Ti3BO (space group Cmcm) was studied in r²SCAN, where its heat of formation equals -1.44 eV atom⁻¹.
K4BN2Cl (space group P63/mmc) was studied in r²SCAN, where its magnetization M equals 0.00 μB/atom.
The (10-14) surface of MoBO3 (space group R-3c) was studied in r²SCAN+U, where its E_surf equals 1.25 J m⁻².
BiIn (space group Pnnm) was studied in r²SCAN+rVV10, where its mean atomic volume equals 35.7 Å³/atom. Experiment gives BiIn (P4/nmm) a volume of 29.88 Å³/atom (diffraction).
Bi2FeW (space group P-3m1) was studied in r²SCAN+rVV10, where its calculated density equals 11.10 g/cm3, its formation energy ΔEcp relative to the most competing phases equals 96 meV per atom, its cohesive energy equals 4.51 eV atom⁻¹ and its N(EF) equals 0.38 per eV per atom.
GaCoMn (space group Pnma) was studied in r²SCAN, where its compression modulus equals 124 GPa.
Within LAK, ZnSi3P2 (space group C2) is found to have a calculated smallest direct gap of 1.34 eV.
Within r²SCAN+rVV10, TiPb2O5 (space group Pnma) is found to have a heat of formation of -1.94 eV atom⁻¹.